Calculated properties

AgGaSiSe4 (No. 7)
functional: r2SCAN
density: 4.90 g/cm³
energy above competing phases: 14 meV/atom
cohesive energy: 3.45 eV/atom
experimental value: AgGaSiSe4 (orthorhombic): density 5.003 g/cm³ (180 K, calculated from X-ray cell)

Hg2AsI (No. 51)
functional: r²SCAN+D4
volume: 33 Å³ per atom

NbAsS (No. 71)
functional: the learned potential PET-MAD, at its own relaxed structure and not DFT's
volume in a learned potential, at its own relaxed structure: 17.64 Å³ per atom
formation energy in a learned potential, at its own relaxed structures: -0.866 eV per atom
energy above rivals in a learned potential, at its own relaxed structures: 68 meV per atom

K2SnI4 (No. 12)
functional: r²SCAN+rVV10
energy of formation: -1.2 eV per atom

calcium ferrite-type NaScTiO4
functional: r2SCAN
energy of formation: -3.2 eV per atom

LaScS3 (No. 63), temperature: 300
functional: r2SCAN
ratio of the best direction's lattice thermal conductivity to the worst's at 300 K by the Boltzmann equation in r2SCAN: 1.72
share of the lattice thermal conductivity that is tunnelling between modes at 300 K by the Boltzmann equation in r2SCAN: 5 %
share of the heat-carrying phonons' scattering that is by four-phonon collisions at 300 K by the Boltzmann equation in r2SCAN: 6 %

lutetium monotelluride (No. 194)
functional: r²SCAN+rVV10
energy of formation: -1.3 eV per atom

anti-La2O3-type Mg3Sb2
functional: r²SCAN+rVV10
calculated least direct gap: 1.76 eV

Lu2IrPd (No. 225)
functional: PBEsol
energy of formation: -0.9 eV per atom

Be(BF4)F (C2)
functional: r²SCAN+rVV10
volume: 13 Å³ per atom

Hg2O2·H2O (No. 4)
functional: r²SCAN+D4
energy of formation: -0.7 eV per atom

CsCl-type ruthenium aluminide
functional: PBEsol
logarithmic mean energy of the phonons that couple: 19.1 meV
London penetration depth without defects: 29 nm
coherence length without defects: 4337 nm
product of λ and the phonons' mean square energy: 177 meV²

NaLaTi2O6 (R32)
functional: r²SCAN, of the electrons alone, at long wavelengths
refractive index: 2.423
birefringence: 0.021

KAlTe2 (No. 140)
functional: r²SCAN, of the electrons alone, at long wavelengths
birefringence: 0.287
refractive index: 2.390

CaPtCd (P-62m)
functional: PBEsol
resistivity at 300 K of a square wire 8 nm wide: 23.8 μΩ cm

NiBeSi (F-43m)
functional: r2SCAN
width of the hyperbolic range of photon energy: 0.00 eV
chroma C*: 19
lightness L*: 85
redness a*: 9
yellowness b*: 17
least plasma energy over polarisations: 8.75 eV

K2C2O4·H2O (No. 15)
functional: r²SCAN+rVV10
density: 2.27 g/cm³
energy above competing phases: 47 meV/atom
cohesive energy: 4.84 eV/atom

beta-copper(I) thiocyanate (No. 186)
functional: r²SCAN, of the electrons alone, at long wavelengths
birefringence: 0.580
refractive index: 2.161

Rb2ZrBr2Cl4 (I4/m)
functional: HSE06
calculated band gap: 4.3 eV
experimental value: Rb2ZrBr2Cl4 (alloy, Fm-3m): optical gap 3.78 eV (optical band gap)

MoAl12 (Im-3)
functional: PBEsol, quasi-harmonic to first order
mean linear thermal expansion from 300 to 1000 K by PBEsol: 14.1 10⁻⁶/K
mean linear thermal expansion at 300 K by PBEsol: 13.0 10⁻⁶/K
mean Grüneisen parameter at 300 K by PBEsol: 1.59
thermal pressure coefficient at 300 K by PBEsol: 3.62 MPa/K

ZnSe2O4 (No. 5)
functional: r²SCAN+rVV10
net moment: 0.0 μB per atom

Cs2AuBi (No. 63), temperature: 600, doping: 19
functional: r²SCAN's bands with HSE06's correction to the gap (without spin-orbit coupling)
calculated band gap of the bands used, negative for an overlap: 1.51 eV

wolframite-type magnesium molybdate (No. 13)
functional: HSE06
calculated band gap: 4.0 eV
experimental value: MgMoO4 (C2/m): band gap 4.97 eV (single crystal, optical absorption edge)

Cu2ZrCl6 (No. 2)
functional: HSE06
calculated least direct gap: 2.86 eV